ZnSe by PBEsol => formation enthalpy -0.67 eV/atom [experiment: formation enthalpy = -163 kJ/mol, or -0.8447 eV/atom (298 K)]
Ga2PAs (space group Cm), neutral H at an interstitial site, in-plane biaxial strain of -0.75%, (11-20) orientation (pseudocubic {110}), 36-atom simulation cell by PW91 => computed max. energy gap near EF 0.883 eV, computed E_gap (HOMO-LUMO) 0.000 eV [experiment: undoped Ga2PAs (alloy, F-43m): band gap = 2.0 eV (300 K)]
GeSi5C6 (space group P3m1) by r2SCAN => unit cell dimension a 3.102 angstrom, c-axis lattice parameter 15.24 angstrom
Hf2TaC3 (space group Immm), (001) surface, 14.5 Å film by PBEsol => surface energy per unit area 3.65 J m-2
In5P3As2 (space group Imm2) by PET-OMat-S (machine-learned potential) => formation enthalpy -0.23 eV/atom
defect chalcopyrite CdAl2S4 (space group I-4), neutral Al vacancy (site 1 of 2), 35-atom cell, from the pure elements by MACE-MPA-0 (machine-learned potential) => energy of formation 5.32 eV
LuB2C2 (space group P4/mbm) by r2SCAN => C33 247.1 GPa, C44 88.71 GPa, ν_VRH 0.224, polycrystalline longitudinal sound velocity 6.958 km s⁻¹, vt (polycrystal) 4.149 km s⁻¹, Debye temperature derived from elastic moduli 641.4 K
HfTiO4 (space group C2/m), (100) surface, 5.0 Å film by PBE (remark: doubtful: it includes the strain energy of another functional's geometry) => surface energy per unit area 1.13 J m-2
Y2O3 (space group Pccn) by PBE0@PBE => computed band-gap energy 5.51 eV [experiment: Y2O3 (Ia-3): band gap = 5.8 eV]
LuAl3O6 (space group R3), neutral Al vacancy (site 2 of 3), 40-atom cell, chemical potentials of the pure elements by MACE-MPA-0 (machine-learned potential) => energy of formation 9.62 eV
Ba2ZrHfO6 (space group Fm-3m) by PET-MAD-S 1.6 (machine-learned potential) => mean atomic volume 14.7 Å^3/atom
ScSbSe2Te, sheet by LDA (remark: doubtful) => E_vac − E_CBM 5.08 eV
CdZnSSe(11-20) surface (space group P3m1), t_film = 6.1 Å by PBEsol (remark: doubtful: it includes the strain energy of another functional's geometry) => surface energy per unit area 0.31 J m-2
Cd2SSe (space group P63mc) by PBEsol => mean atomic volume 26.5 Å^3/atom
TiVO4(1 0 0) surface (space group I-4m2), t_film = 5.7 Å by PBE => nearest-neighbor distance averaged over all atoms 1.844 angstrom, geometric slab thickness excluding atomic radii 4.547 angstrom, minimum atomic pair distance r_min 1.744 angstrom
MgZnO2 (space group Amm2), B-on-Zn substitution (site 3 of 3), 1 in every 6 substituted by PBEsol => unit cell dimension a 4.122 angstrom, unit cell dimension b 4.333 angstrom, c-axis lattice parameter 13.09 angstrom, average distance from the dopant site to its 6 nearest neighbors 1.972 angstrom, ΔV/V (per-atom volumes) 1.953 %
Zn2As3I(0 0 1) surface (space group C2/c), t_film = 3.9 Å by PBE => nearest-neighbor distance averaged over all atoms 2.574 angstrom, geometric slab thickness excluding atomic radii 2.646 angstrom, minimum atomic pair distance r_min 2.500 angstrom
TiSi3C4 (space group P-43m) by PBEsol => compression modulus 204 GPa
TaW3Se8 (space group Pmm2), neutral Se vacancy (site 3 of 4), 24-atom cell by PBE+D3(BJ) => average outward displacement of the defect's nearest neighbors -0.131 angstrom, max. displacement of host atoms 0.161 angstrom
VCo2Si6 (space group P-3m1), As-on-Si substitution (next to 1 Co, 3 Si and 3 V), 1 in every 24 substituted by PBE => ΔE_sub 0.35 eV
VCrO2Cl2 (space group Pmm2), sheet, 3 layers by rev-vdW-DF2 => highest spin magnetic moment among all atomic sites 2.884 μB
AlBP2 (space group P-4m2), neutral B vacancy, 32-atom supercell by B3LYP (remark: doubtful: the run may have ended in a false, metastable or unconverged electronic or spin state) => computed max. energy gap near EF 1.369 eV, computed E_gap (HOMO-LUMO) 0.000 eV, total spin moment per cell 0.000 μB, highest spin magnetic moment among all atomic sites 0.000 μB
face-centered cubic Co(1 1 0) surface, t_film = 10.0 Å by MEAM (force field) => surface energy per unit area 2.25 J m-2 [experiment: Co (Fm-3m): mean surface energy = 1.95 J/m² (solid at melting point)]
Sc2InN3 (space group C2/m) by HSE06 => computed max. energy gap near EF 2.063 eV, computed E_gap (HOMO-LUMO) 2.063 eV
rocksalt HfC(1 1 0) surface (space group Fm-3m), t_film = 11.5 Å by PET-OMat-S (machine-learned potential) => surface energy per unit area 3.35 J m-2 [experiment: HfC (phase not stated): mean surface energy = 1.825 J/m² (1773 K, multiphase equilibrium)]
CdHg2Se3 (space group P3m1), neutral Hg antisite on the Se site (next to 4 Hg), 24-atom cell, chemical potentials of the pure elements by r2SCAN => energy of formation 1.79 eV
CdFeO2 (space group I4_122) by PET-OMat-S (machine-learned potential) => maximum phonon frequency at Γ (simulation cell) 550.9 cm⁻¹
Sb3GaSeS3Te2 (space group Cm) by PET-OMat-S+D3(BJ) (machine-learned potential) => mean atomic volume 25.7 Å^3/atom
Fe2PtPd (space group Cmmm) by r2SCAN+rVV10 => average DOS within approximately ±0.4 eV of the Fermi level 0.584 states/eV per atom, DOS spin polarization near EF -52.85 %, highest spin magnetic moment among all atomic sites 3.173 μB
SiO2 (space group Imma), neutral Si vacancy, 36-atom cell, O-rich by PBE (remark: doubtful: the cell's symmetry or starting geometry may have kept it from a lower structure) => energy of formation 7.56 eV
ZrTiO4(1 0 0) surface (space group Pmn2_1), t_film = 7.8 Å by HSE06 => E_vac − E_CBM 2.93 eV
C15 CsBi2, Sb-on-Bi substitution, 1 in every 16 substituted by PBEsol (remark: doubtful) => average DOS within approximately ±0.4 eV of the Fermi level 0.344 states/eV per atom